Calculated properties

Formula & Space group & measured & Functional & Computed smallest direct gap [eV] \\
\hline
1T-HfSe2 & P-3m1 & smallest direct gap 2.02 eV (1T, reflectivity) & GW (G0W0 from PBEsol) & 2.014 \\